Calculated properties

Task: estimate the HSEsol result for β-SnS.
Answer: onset of strong absorption (10 per μm) 1.553 eV, reflectance at 589 nm 47.63 %, refractive index at 589 nm 5.023, extinction coefficient at 589 nm 1.444, refractive index at 193 nm 1.363 and extinction coefficient at 193 nm 2.181
When SnS (orthorhombic) is measured, the refractive index is 3.6 (single crystal, infrared, extrapolated to zero wavelength, excluding lattice and free-carrier parts, infrared reflection).

Task: estimate the PET-MAD-S 1.6 (machine-learned potential) result for ZnSn$_2$PbS$_4$ [P4mm].
Answer: lowest optical phonon at the zone centre (negative if imaginary) -148.2 cm⁻¹

Task: estimate the DFT-PBEsol result for HfPb$_2$O$_4$ [I4/mmm] (at 12 GPa).
Answer: volume 14.2 Å³ per atom

Task: estimate the DFT-PBEsol result for MnGe [P2$_1$3] (+3% uniaxial strain along [001], other dimensions held).
Answer: density of states within about 0.2 eV of the Fermi level 0.589 states/eV per atom, spin polarisation near the Fermi level 2.60 %, largest spin moment on one atom 2.079 μB, energy relative to the unstrained cell 8.875 meV/atom and uniaxial stress, positive in tension 7.489 GPa
Measurements on MnGe (P213) find an ordered moment of 1.81 μB (for Mn, in a model of a helix of constant moment, at 1.8 K, by neutron diffraction, on a powder).

Task: estimate the hybrid DFT (HSE06) result for Cs2GeCl5Br [I4mm].
Answer: theoretical smallest direct gap 3.278 eV

Q: What does DFT (LDA) give for LaHg2Zn [Fm-3m]?
A: The volume is 22.6 Å³ per atom.

Task: estimate the AM05 result for Bi$_2$ScKO$_6$ [R3] (R3 order with 100% unlike pairs).
Answer: theoretical band gap 0.75 eV

Q: What does DFT-PBEsol give for Zn$_4$CdS$_2$Se$_3$ [R3m] (-2.4% biaxial strain in the (0001) plane)?
A: The mean electron mass is 0.11 electron masses.

Task: estimate the DFT-PBEsol result for Cu$_7$Co$_3$ [C2/m].
Answer: volume 11.1 Å³ per atom

Q: What does hybrid DFT (HSE06) give for In$_2$Cu$_2$NiAuHf$_2$ [P-4m2]?
A: The volume is 16.7 Å³ per atom.

Task: estimate the PET-OMAD-S (machine-learned potential) result for PbCu$_2$SeS$_2$ [Cc].
Answer: lowest optical phonon at the zone centre (negative if imaginary) 34.04 cm⁻¹

Q: What does PET-MAD-S 1.6 (machine-learned potential) give for BeZnSnGeP4 [Ama2, No. 40]?
A: The bulk modulus is 73 GPa.

Q: What does SOGGA give for Ti3NbC2N2 [R-3m] (at 6 GPa)?
A: The volume is 9.6 Å³ per atom.

Task: estimate the MACE-MPA-0 (machine-learned potential) result for Ga$_2$AgMn [P4/mmm].
Answer: lowest optical phonon at the zone centre (negative if imaginary) 36.06 cm⁻¹

Q: What does DFT-PBEsol give for LuCaSi$_2$ [Amm2]?
A: The lowest optical phonon at the zone centre (negative if imaginary) is 138.6 cm⁻¹.

Task: estimate the r2SCAN+rVV10 result for Sn$_3$ZrS$_7$Te [P3m1] (+1.6% uniaxial strain along [1-100]).
Answer: density of states within about 0.4 eV of the Fermi level 0.154 states/eV per atom, energy relative to the unstrained cell 1.859 meV/atom and uniaxial stress, positive in tension 1.627 GPa

Task: estimate the PET-OMAD-S (machine-learned potential) result for La2Sc3GaN6 [Pm] (remark: without LO-TO splitting).
Answer: top optical phonon 609 cm⁻¹

Task: estimate the hybrid DFT (HSE06) result for pyrochlore Bi2Sn2O7 [Fd-3m] (-1% uniaxial strain along [110]).
Answer: theoretical band gap 3.85 eV
Experimentally, unstrained Bi2Sn2O7 (phase not stated) has an optical gap of 2.79 eV (powder, direct-transition Tauc plot, UV-vis diffuse reflectance).

Task: estimate the MS-B86bl result for InSe$_2$ [P-3m1].
Answer: density of states within about 0.2 eV of the Fermi level 0.630 states/eV per atom and mean Fermi velocity 5.831 10⁵ m/s

Q: What does M11-L give for Ta2AlC MAX phase [P63/mmc] (at 15 GPa)?
A: The density of states within about 0.2 eV of the Fermi level is 0.277 states/eV per atom.

Q: What does PET-OMat-S (machine-learned potential) give for CaAuP [I-4m2]?
A: The lowest optical phonon at the zone centre (negative if imaginary) is 54.64 cm⁻¹.

Q: What does hybrid DFT (HSE06) give for HgFeCd$_2$Te$_4$ [Pmm2] (+1.5% uniaxial strain along [010])?
A: The net moment is 0.00 μB per atom.

Task: estimate the GW (G0W0@HSE06) result for hexagonal SrNiO3 [P63/mmc] (at 6 GPa).
Answer: theoretical smallest direct gap 3.970 eV and median energy of the optical transitions 6.408 eV

Q: What does PBEsol+SOC give for L10 MnPt (+1.5% uniaxial strain along [100])?
A: The net moment is 0.00 μB per atom.